* EuCuSF [P4/nmm, No. 129]: r²SCAN B/G 2.06, longitudinal speed of sound 4.33 km/s, transverse acoustic velocity 2.35 km/s, mean acoustic wave velocity 2.62 km/s, characteristic Debye temperature Θ 308 K, minimum phonon thermal conductivity 0.78 W/m-K
* Sc3Pt2AuIn3 [P-62m]: r²SCAN (remark: metallic, and in good metals electrons carry most of the heat) B/G 2.31, longitudinal speed of sound 4.27 km/s, transverse acoustic velocity 2.24 km/s, mean acoustic wave velocity 2.50 km/s, characteristic Debye temperature Θ 276 K, minimum phonon thermal conductivity 0.67 W/m-K
* calcium palladium germanide (CaPd₆Ge₄) [P6̄m2, No. 187]: r²SCAN (remark: metallic, and in good metals electrons carry most of the heat) B/G 3.14, longitudinal speed of sound 4.76 km/s, transverse acoustic velocity 2.25 km/s, mean acoustic wave velocity 2.53 km/s, characteristic Debye temperature Θ 297 K, minimum phonon thermal conductivity 0.80 W/m-K
* intermetallic Y₄RuIr₃ [P4/mmm, No. 123]: r²SCAN (remark: metallic, and in good metals electrons carry most of the heat) B/G 2.80, longitudinal speed of sound 4.29 km/s, transverse acoustic velocity 2.11 km/s, mean acoustic wave velocity 2.37 km/s, characteristic Debye temperature Θ 261 K, minimum phonon thermal conductivity 0.65 W/m-K
* ordered Y₄Sn₀.₅Ge₂.₅ [I4̄, No. 82]: r²SCAN (remark: metallic, and in good metals electrons carry most of the heat) B/G 1.58, longitudinal speed of sound 4.79 km/s, transverse acoustic velocity 2.81 km/s, mean acoustic wave velocity 3.11 km/s, characteristic Debye temperature Θ 315 K, minimum phonon thermal conductivity 0.67 W/m-K
* LaSiTe₃ [P2₁/c, No. 14]: r2SCAN+rVV10 B/G 2.06, longitudinal speed of sound 3.35 km/s, transverse acoustic velocity 1.82 km/s, mean acoustic wave velocity 2.03 km/s, characteristic Debye temperature Θ 190 K, minimum phonon thermal conductivity 0.39 W/m-K
* intermetallic Sr₆Mg₅In [Cmmm, No. 65]: r²SCAN (remark: metallic, and in good metals electrons carry most of the heat) B/G 1.57, longitudinal speed of sound 3.75 km/s, transverse acoustic velocity 2.20 km/s, mean acoustic wave velocity 2.44 km/s, characteristic Debye temperature Θ 220 K, minimum phonon thermal conductivity 0.42 W/m-K
* YNi2B6 [Immm]: r²SCAN (remark: metallic, and in good metals electrons carry most of the heat) B/G 1.80, longitudinal speed of sound 8.36 km/s, transverse acoustic velocity 4.72 km/s, mean acoustic wave velocity 5.25 km/s, characteristic Debye temperature Θ 753 K, minimum phonon thermal conductivity 2.3 W/m-K
* sodium terbium molybdenum oxide (Na₃TbMo₂O₆) [C2/m, No. 12]: r2SCAN+U B/G 1.74, longitudinal speed of sound 5.58 km/s, transverse acoustic velocity 3.18 km/s, mean acoustic wave velocity 3.54 km/s, characteristic Debye temperature Θ 455 K, minimum phonon thermal conductivity 1.2 W/m-K
* lanthanum cobalt copper phosphide (LaCoCuP₂) [I4̄m2, No. 119]: r²SCAN (remark: metallic, and in good metals electrons carry most of the heat) B/G 1.95, longitudinal speed of sound 5.23 km/s, transverse acoustic velocity 2.89 km/s, mean acoustic wave velocity 3.22 km/s, characteristic Debye temperature Θ 374 K, minimum phonon thermal conductivity 0.94 W/m-K
* intermetallic HfTiMoCo [P4mm, No. 99]: r²SCAN (remark: metallic, and in good metals electrons carry most of the heat) B/G 2.64, longitudinal speed of sound 4.90 km/s, transverse acoustic velocity 2.46 km/s, mean acoustic wave velocity 2.76 km/s, characteristic Debye temperature Θ 327 K, minimum phonon thermal conductivity 0.87 W/m-K
* calcium lanthanum gold telluride (CaLaAuTe₃) [Cmcm, No. 63]: r2SCAN+rVV10 B/G 2.63, longitudinal speed of sound 3.04 km/s, transverse acoustic velocity 1.53 km/s, mean acoustic wave velocity 1.71 km/s, characteristic Debye temperature Θ 163 K, minimum phonon thermal conductivity 0.35 W/m-K
* gadolinium copper tin sulfide (Gd₃CuSnS₇) [P6₃, No. 173]: r²SCAN B/G 2.10, longitudinal speed of sound 4.26 km/s, transverse acoustic velocity 2.30 km/s, mean acoustic wave velocity 2.57 km/s, characteristic Debye temperature Θ 273 K, minimum phonon thermal conductivity 0.63 W/m-K
* ordered Sr₀.₅Ca₀.₅AuZn [P3̄m1, No. 164]: r²SCAN (remark: metallic, and in good metals electrons carry most of the heat) B/G 3.01, longitudinal speed of sound 3.21 km/s, transverse acoustic velocity 1.54 km/s, mean acoustic wave velocity 1.73 km/s, characteristic Debye temperature Θ 180 K, minimum phonon thermal conductivity 0.43 W/m-K
* Zr2O(AsO4)2 [Cmce]: r²SCAN B/G 2.53, longitudinal speed of sound 7.09 km/s, transverse acoustic velocity 3.61 km/s, mean acoustic wave velocity 4.04 km/s, characteristic Debye temperature Θ 495 K, minimum phonon thermal conductivity 1.3 W/m-K
* cesium rubidium selenide (CsRbSe₃) [Cmc2₁, No. 36]: r2SCAN+rVV10 B/G 1.86, longitudinal speed of sound 2.59 km/s, transverse acoustic velocity 1.45 km/s, mean acoustic wave velocity 1.62 km/s, characteristic Debye temperature Θ 147 K, minimum phonon thermal conductivity 0.29 W/m-K
* magnesium iridium silicide (MgIrSi) [Pnma, No. 62]: r²SCAN (remark: metallic, and in good metals electrons carry most of the heat) B/G 2.31, longitudinal speed of sound 5.35 km/s, transverse acoustic velocity 2.80 km/s, mean acoustic wave velocity 3.14 km/s, characteristic Debye temperature Θ 376 K, minimum phonon thermal conductivity 0.99 W/m-K
* manganese chromium niobium oxide (MnCrNbO₆) [P4₂nm, No. 102]: r2SCAN+U B/G 2.02, longitudinal speed of sound 8.53 km/s, transverse acoustic velocity 4.66 km/s, mean acoustic wave velocity 5.19 km/s, characteristic Debye temperature Θ 710 K, minimum phonon thermal conductivity 2.1 W/m-K
* rhombohedral lanthanum nickel manganite: r2SCAN+U B/G 2.63, longitudinal speed of sound 6.22 km/s, transverse acoustic velocity 3.12 km/s, mean acoustic wave velocity 3.50 km/s, characteristic Debye temperature Θ 460 K, minimum phonon thermal conductivity 1.4 W/m-K
* intermetallic RuZnSn₄ [I4/mcm, No. 140]: r²SCAN (remark: metallic, and in good metals electrons carry most of the heat) B/G 1.78, longitudinal speed of sound 4.34 km/s, transverse acoustic velocity 2.46 km/s, mean acoustic wave velocity 2.74 km/s, characteristic Debye temperature Θ 296 K, minimum phonon thermal conductivity 0.68 W/m-K
* strontium yttrium oxide (SrY₂O₄) [Pnma, No. 62]: r²SCAN B/G 1.77, longitudinal speed of sound 6.31 km/s, transverse acoustic velocity 3.58 km/s, mean acoustic wave velocity 3.98 km/s, characteristic Debye temperature Θ 485 K, minimum phonon thermal conductivity 1.3 W/m-K [expt.: longitudinal speed of sound = 6.175 km/s (polycrystal, 99% dense, ultrasonic pulse-echo), transverse speed of sound = 3.479 km/s (polycrystal, 99% dense, ultrasonic pulse-echo), Debye temperature = 471 K (ceramic, from elastic constants, ultrasonic pulse-echo)]
* aluminum vanadium oxide (AlVO₃) [P1̄, No. 2]: r2SCAN+U B/G 2.09, longitudinal speed of sound 9.36 km/s, transverse acoustic velocity 5.06 km/s, mean acoustic wave velocity 5.65 km/s, characteristic Debye temperature Θ 798 K, minimum phonon thermal conductivity 2.4 W/m-K
* BaGeS₃ [P2₁/c, No. 14]: r2SCAN+rVV10 B/G 2.19, longitudinal speed of sound 3.60 km/s, transverse acoustic velocity 1.92 km/s, mean acoustic wave velocity 2.14 km/s, characteristic Debye temperature Θ 214 K, minimum phonon thermal conductivity 0.47 W/m-K
* ordered LaRhGe₀.₅Si₀.₅ [P4mm, No. 99]: r²SCAN (remark: metallic, and in good metals electrons carry most of the heat) B/G 1.70, longitudinal speed of sound 3.77 km/s, transverse acoustic velocity 2.16 km/s, mean acoustic wave velocity 2.40 km/s, characteristic Debye temperature Θ 256 K, minimum phonon thermal conductivity 0.58 W/m-K